Calculated properties

rhombohedral LiCoTaSe₄ (space group R3m, rhombohedral) by r2SCAN -> formation energy from the elements -0.8 eV per atom
cubic Ca₂AuIn (space group Fm-3m, cubic), wavelength: 633, thickness: 10 by PBE -> metric chroma (C*) 4, flat-surface absorptance averaged over the solar spectrum 31 %, T_vis (daylight, 10 nm thick film) 45 %, width of the spectral range with hyperbolic behavior 0.00 eV, difference in reflectivity between polarization directions at a wavelength of 633 nm 0 points
monoclinic K₂NbVO₆ (space group C2/m, monoclinic) by PBEsol -> calculated bandgap 3.0 eV
rorisite (CaClF) by r2SCAN (remark: without LO-TO splitting) -> highest phonon wavenumber at q = 0 (without LO–TO splitting) 348 cm-1
rhombohedral RbGeBr₃ (space group R3m, rhombohedral) by r2SCAN -> clamped-ion dielectric permittivity ε(∞) 5.54
hexagonal Na₂BaO(O₂) (space group P6₃mc, hexagonal) by HSE06 -> calculated bandgap 4.2 eV
Hg2MoTe2O8 (space group C2/c) by r2SCAN -> magnetic moment per atom 0.0 μB/atom
CuAlCl4 (space group P-42c) by time-dependent LDA -> main EELS peak energy (TDDFT) 20.3 eV
hexagonal ZrSb (space group P6₃/mmc, hexagonal) by r2SCAN+rVV10 -> formation energy from the elements -0.8 eV per atom
hexagonal TmHgPb (space group P-62m, hexagonal) by r2SCAN -> ρ_calc 12.17 g cm⁻³, E_hull (compound itself excluded from the hull) 170 meV atom⁻¹, DOS(E_F) 0.67 per eV per atom
TlAgCdSe2 (space group P2/m) by r2SCAN+rVV10 -> V/N 26 Å3/atom
monoclinic Si₂N₂ICl (space group Pc, monoclinic) by r2SCAN+rVV10 -> ρ_calc 3.46 g cm⁻³, E_hull (compound itself excluded from the hull) 27 meV atom⁻¹, E_coh 4.82 eV per atom
cubic LiCdSb (space group F-43m, cubic) by r2SCAN -> magnetic moment per atom 0.0 μB/atom
orthorhombic Sr₂Tl₅In (space group Amm2, orthorhombic) by PBEsol -> ρ_calc 9.45 g cm⁻³, DOS(E_F) 0.54 per eV per atom
tetragonal Na₂LiBaH₄F (space group I4/mcm, tetragonal) by r2SCAN+rVV10 -> highest Γ-point phonon frequency without LO–TO splitting 1138 cm-1, position of the strongest Raman peak between 120 and 400 cm⁻¹ 190 cm-1, scattering efficiency S of the strongest band at Raman shifts from 120 to 400 cm⁻¹ 12.1 10⁻⁹ per cm and steradian, combined scattering efficiency of all Raman peaks from 120 to 400 cm⁻¹ (longitudinal optical phonons omitted) 33.4 10⁻⁹ per cm and steradian, area of the dominant Raman band in the 120–400 cm⁻¹ window normalised to the whole-spectrum area 5 %
Zr3Fe8Cd (space group R3m) by r2SCAN -> calculated bandgap 0.0 eV
cubic ZrIn₃ (space group Pm-3m, cubic) by r2SCAN -> electrical resistivity due to phonon scattering at 300 K in the direction of highest conductivity, calculated with r²SCAN 21.13 μΩ·cm, resistivity ratio of the least conductive to the most conductive direction at the r2SCAN level 1, phonon contribution to the resistivity at 77 K (Ziman formula, r2SCAN meta-GGA) 4.40 μΩ·cm, r2SCAN relative temperature coefficient of the electron-phonon resistivity, d(ln ρ)/dT, at 300 K 0.34 % per K, τ_Drude (300 K, r2SCAN) 5.4 fs, ħω_p (r²SCAN) 6.57 eV
red HgI₂ by DD-RSH-CAM with spin-orbit coupling -> calculated bandgap 2.4 eV [experimental value: band gap 2.13 eV (tetragonal, 298 K)]
rhombohedral PuCo₆Ni₆B₆ (space group R-3m, rhombohedral) by r2SCAN -> modulus of elasticity in shear 119.9 GPa, Young modulus 304 GPa
monoclinic LiGaAs₂O₇ (space group C2, monoclinic) by r2SCAN -> effective mass of electrons 0.39 m₀
monoclinic TlLa₂IO₈ (space group C2/m, monoclinic) by HSE06 -> calculated min. direct gap 3.12 eV
orthorhombic CsHBrCl (space group Ima2, orthorhombic) by the Bethe-Salpeter equation (on r2SCAN's bands) -> total oscillator strength per unit volume of the lowest-energy bright exciton 1.55 per nm³, E(S_1) − E(T_1) 894.3 meV, f_osc (first bright exciton, optimal polarization) 4.7 per nm³, E_b^BSE (lowest singlet exciton) 0.936 eV, first bright exciton energy above S_1 0.000 meV, energy of the first non-dark singlet exciton relative to the lowest singlet 0.000 meV
Ni2P (space group Fm-3m) by PBEsol -> V/N 12 Å3/atom [experimental value: Ni2P (P-62m): volume 11.17 Å³/atom (diffraction)]
trigonal NiPdSb₂ (space group P-3m1, trigonal) by r2SCAN+rVV10 -> ρ_calc 9.12 g cm⁻³, E_hull (compound itself excluded from the hull) 0 meV atom⁻¹, E_coh 4.09 eV per atom, DOS(E_F) 0.39 per eV per atom